Computed values

[MACE-MPA-0 (machine-learned potential)] wurtzite ZnO: average volume per atom = 12.4 Å³ per atom; vs measured: volume = 11.80 Å³/atom (diffraction)
[r²SCAN] NiAs-type CrSb (space group P6₃/mmc), (112̄0) face, 4.0 Å film: magnetic moment per atom = 1.50 μB per atom
[GGA-PBEsol] TiGeSi (space group F222), (110) face, 8.4 Å film: average nearest-neighbor distance = 2.528 angstrom, slab thickness between the outermost nuclei = 7.487 angstrom, shortest interatomic distance d_min = 2.485 angstrom
[PBE0@PBE] In₃Se₂S (space group Cm): calculated energy gap = 1.83 eV
[r²SCAN] LaPd₂As₂ (space group Fmmm): average DOS within approximately ±0.4 eV of the Fermi level = 0.318 states/eV per atom
[GGA-PBEsol] AgAl (space group P3m1), Ag-site Li (Li_Ag) (site 1 of 4), 1 in 16: average DOS within approximately ±0.4 eV of the Fermi level = 0.317 states/eV per atom
[r²SCAN] Al₄PAs₂Sb (space group P4̄2m), neutral As-site vacancy (V_As), 64-atom cell: average outward breathing displacement of the defect's nearest neighbours = -0.248 angstrom, maximum host-atom displacement = 0.424 angstrom
[GGA-PBE] TaNbCN (space group R3m), (112̄0) face, 4.7 Å film: average nearest-neighbor distance = 2.143 angstrom, slab thickness between the outermost nuclei = 3.191 angstrom, shortest interatomic distance d_min = 2.077 angstrom